Calculated properties

[r2SCAN+rVV10] BaSe2 (space group I4/mcm): mean atomic volume = 31.1 Å³ per atom; vs observed: BaSe2 (C2/c): volume = 33.10 Å³/atom (diffraction)